Compound	Space group	Case	Functional	Remark	Result	expt.
Br|Ge2Si3|CH3 with 12×10¹² holes per cm²	-	-	our DFT code (LDA, rigid bands)	-	Stark shift ΔE_g 163 meV; applied gate bias -1.78 V; capacitive equivalent oxide thickness (CET) 1.56 nm	-
V2Mo5S13	No. 146	-	LDA	-	formation energy from the elements -1.00 eV atom⁻¹	-
Sb dissolved in Ag at 370°C under −1.5 GPa	-	-	VASP (PBE)	positive pressure is hydrostatic tension	binding energy of a vacancy to the solute 0.289 eV; activation barrier for impurity exchange with a neighbouring vacancy 0.476 eV; ΔV_rel(solute) 7.64 Å³; base-10 logarithm of the solute diffusivity D in cm²/s -12.67	-
K2CoIrS4 (10-2) surface	No. 10	no spin	r²SCAN+rVV10	-	surface energy per unit area 0.77 J m⁻²	-
LiMgPtSn	F-43m	-	r²SCAN+rVV10	-	atomic volume 16.5 Å3/atom	volume 16.36 Å³/atom (diffraction)
SnS doped to 10^18.4 cm⁻³ with sodium and grown at 300 °C with the anion chemical potential a fraction 1 of the way from the anion-poor to the anion-rich limit	-	-	HSE (33% exact exchange) defect energies in mass action	-	common logarithm of the number of holes per cubic centimeter 18.44; supersaturation in energy terms -0.138 eV	-
Cs2Zn3S4	No. 72	ion: Zn, by: vacancy, directions: 1	PBEsol (on a learned potential's structures, which DFT didn't relax again where its forces were small, with any size correction from that potential's own relaxations)	-	Zn vacancy migration barrier 0.45 eV	-
hafnium oxysulfide	No. 198	-	r2SCAN	-	calculated VBM–CBM gap 3.29 eV	-